Computed values

compound; space group; experiment; functional; result
KSr2LaSe4; P2/m; -; r2SCAN+rVV10; "mean Bader charge (K) 0.77 e; mean Bader charge (Sr) 1.51 e; mean Bader charge (La) 1.87 e; mean Bader charge (Se) -1.41 e"
YTi; Pbcm; -; DFT (r2SCAN); calculated band gap 0.00 eV
MgPt₂Cu; Cmmm; -; DFT (r2SCAN); resistivity times mean free path along worst axis 11.9 ×10⁻¹⁶ Ω m²
Ti₂AsN; R3m; -; DFT (r2SCAN); "reflectance (450 nm) 49 %; reflectance (550 nm) 50 %; reflectance (633 nm) 53 %; reflectance (650 nm) 53 %"
NiCoP₂S₆; C2; -; r2SCAN+rVV10; electron effective mass 17.00 electron masses
CsMnPO₃F₃; P2₁; -; r2SCAN+U; bulk modulus 34 GPa
NaCl-type PuP; -; -; DFT (r2SCAN); "mean Bader basin volume (Pu) 20.7 Å³; mean Bader basin volume (P) 26.2 Å³"
Cs₂VBr₂Cl₄; I4/mmm; -; r2SCAN + spin-orbit coupling; "orbital moments (spins along b, V) -0.012 μB; orbital moments (spins along b, Br) 0.002 μB; orbital moments (spins along c, V) -0.049 μB; orbital moments (spins along c, Br) 0.005 μB"
Rb2PbZn2S4; C2/m; -; hybrid DFT (HSE06); calculated band gap 2.29 eV
Cu2VO4(OH); P212121; volume = 10.77 Å³/atom (293 K, diffraction); r2SCAN+U; volume 10.8 Å³ per atom
Au₃GaSi; Cmcm; -; DFT (r2SCAN); "mean Bader charge (Au) -0.62 e; mean Bader charge (Ga) 0.71 e; mean Bader charge (Si) 1.15 e"
V₆W₅Al; Immm; -; DFT (r2SCAN); "mean Bader basin volume (V) 10.5 Å³; mean Bader basin volume (W) 19.5 Å³; mean Bader basin volume (Al) 11.9 Å³"
AgCuCo₂F₈; Cmmm; -; r2SCAN+U; "electrons per atom (filled shells, F 2p) 5.7; band centre from the Fermi level (filled shells, F 2p) -4.47 eV"
NaSrLaF6; P3; -; DFT (r2SCAN); electron mass (along c) 19 m_e
La2Ti2O7; P21; -; DFT (r2SCAN); "elastic constant (C44) 40.0 GPa; elastic constant (C55) 79.2 GPa; elastic constant (C66) 121 GPa; elastic constant (C15) 1.4 GPa; elastic constant (C25) -0.1 GPa; elastic constant (C35) 0.5 GPa"
CaSn2S4; Pnma; -; r2SCAN+rVV10; bulk modulus 43 GPa
Ba₂ZnSi₃; Fmmm; -; DFT (r2SCAN); "elastic constant (C44) 41.3 GPa; elastic constant (C55) 49.1 GPa; elastic constant (C66) 40.7 GPa"
Mg₂Ir₂In; Immm; -; DFT (r2SCAN); "electrons per atom (filled shells, Ir 5d) 8.4; band centre from the Fermi level (filled shells, Ir 5d) -2.26 eV; electrons per atom (filled shells, In 5s) 1.4; band centre from the Fermi level (filled shells, In 5s) -6.09 eV; electrons per atom (filled shells, In 5p) 2.5; band centre from the Fermi level (filled shells, In 5p) -3.43 eV"
LiTlPaSe₃; P2₁/m; -; hybrid DFT (HSE06); calculated least direct gap 2.25 eV
ordered TiCu₂Ga₀.₅Al₀.₅; P4/mmm; -; DFT (r2SCAN); "states at the Fermi level per eV per atom of its element (Ti 3d) 1.04; states at the Fermi level per eV per atom of its element (Cu 3d) 0.090; states at the Fermi level per eV per atom of its element (Ga 4s) 0.008; states at the Fermi level per eV per atom of its element (Ga 4p) 0.17; states at the Fermi level per eV per atom of its element (Al 3p) 0.16"
Ni₃Ga₂Al; P4/mmm; -; DFT (r2SCAN); "elastic constant (C11) 210 GPa; elastic constant (C12) 163 GPa; elastic constant (C13) 160 GPa; elastic constant (C33) 214 GPa; elastic constant (C44) 110 GPa; elastic constant (C66) 113 GPa"
V₂Ru; I4/mmm; -; DFT (r2SCAN); volume 13.2 Å³ per atom
RbTmSiSe₄; P2₁/m; -; r2SCAN+rVV10; volume 27.9 Å³ per atom
CaLaAgTe₂Se; Cmcm; -; r2SCAN+rVV10; "bulk over shear modulus 2.29; longitudinal sound speed 3.50 km/s; transverse sound speed 1.84 km/s; mean sound speed 2.06 km/s; Debye temperature 199 K; minimum lattice thermal conductivity 0.42 W/(m K)"
BaCo6Ga12; R-3m; -; DFT (r2SCAN); states at the Fermi level 0.47 per eV per atom
SrMg₃₀NiO₃₂; P4/mmm; -; r2SCAN+U; "quadrupole coupling size (Ni) 40.2 MHz; highest NQR line (Ni) 20.1 MHz"
C₂₆H₂₀CoN₁₀S₂; C2/m; -; r2SCAN+rVV10; "mean Bader charge (Co) 1.41 e; mean Bader charge (C) 0.38 e; mean Bader charge (N) -1.36 e; mean Bader charge (H) 0.10 e; mean Bader charge (S) 0.14 e"
Ca₂NiSi; Amm2; -; DFT (r2SCAN); mean interband ε2 from 800 to 2500 nm 17
B₈P₄Br₆; P-1; -; r2SCAN+rVV10 shifted to the HSE06 gap; "refractive index at 589 nm (at 36° from c) 2.04; refractive index at 589 nm (at 24° from a) 2.09; refractive index at 589 nm (at 36° from b) 2.11"
K₂Y₂ZrS₆; C2/m; -; r2SCAN+rVV10; "hole mass (along b) 0.56 m_e; hole mass (along a) 0.60 m_e; hole mass (normal to the ab plane) 14 m_e"
BeHCl; Cmc2₁; -; r2SCAN+rVV10; "electron mass (along a) 0.51 m_e; electron mass (along c) 0.80 m_e; electron mass (along b) 8.5 m_e"
Ag6CdTe4; I-42m; -; r2SCAN+rVV10; "absorption of a small sphere in water (400 to 700 nm) 7.3 μm²/μm³; absorption of a small sphere in water (700 to 1350 nm) 1.7 μm²/μm³"